formula, symmetry, case, measured, theory, remark, mean atomic volume [Å3/atom]
Ba2AlNbO6, P4/mmm, -, -, PBEsol, -, 13
MgLaCu2, P63/mmc, -, -, MS-B86bl, -, 21
KAsF6, R-3, -, KAsF6 (R-3m): volume = 14.11 Å³/atom (diffraction), PBEsol, -, 17
NaBaP, P4/nmm, -, NaBaP (P-62m): volume = 28.37 Å³/atom (diffraction), vdW-DF3-opt2, -, 28
Zr2AgGa, P4/mmm, -, -, AM05, -, 19
InAl2GaN2Sb2, Pm, -, -, MS0, -, 20
Cu2CdSiS4, Pmn21, -, volume = 19.24 Å³/atom (diffraction), PBEsol, -, 19
Rb2ZnF6, Fm-3m, -, -, PET-MAD-S 1.6 (machine-learned potential), -, 17
CsAuMgTe2, Cmme, -3% biaxial strain parallel to (010), -, HSE06, -, 36
K2BiO3F, I4mm, -, -, r2SCAN, -, 17
VAu3, P4/mmm, -, -, r2SCAN, not the ground state; doubtful, 16
ZrPdLi, Fmm2, -, -, HISS, -, 17
NaSe, R3m, -, -, vdW-DF2, -, 27
Zn2SSe, P3m1, -, -, Stillinger-Weber (force field), -, 21
Mg2ZnCdPt2O8, Imm2, -, -, HSE06, -, 12
BaBi2O6, P-31m, -, -, r2SCAN, -, 17
Cd2Hg2ZnSe5, Cm, +1.5% biaxial strain parallel to (001), -, r2SCAN, -, 28
BaSrPCl, R3m, -, -, PET-OMat-S (machine-learned potential), -, 33
ilmenite-type CaPbO3, R-3, -, -, HSE06, -, 14
SrSnSSe, P4/mmm, -, -, HSE06, -, 28
SrNi2Si2N, Fmmm, -, -, PET-OMat-S (machine-learned potential), -, 15
AgCd2GaTe4, I-42m, +1% biaxial strain parallel to (001), -, MS1, -, 33
Sr3Y4O9, R3, -, -, SevenNet-l3i5 (machine-learned potential), -, 17
MgTi5, P-6m2, -, -, PET-OMAD-S (machine-learned potential), -, 17
TaPt5, Cmmm, -, -, EAM (force field), -, 16
HfZrS4, P-3m1, 1:1 superlattice, -, LDA, -, 21
Al3PAsSb, P3m1, -, -, PBEsol, -, 24
MnHgSe2, R-3m, -, -, MACE-MPA-0 (machine-learned potential), -, 25
ZrTiMoN3, P312, -, -, HISS, -, 10
IrCuAl2, P63mc, -, -, r2SCAN, -, 15
Fe2C, I4/mcm, -, -, r2SCAN, -, 9
CdZnGa6, P4/mmm, -, -, r2SCAN, -, 18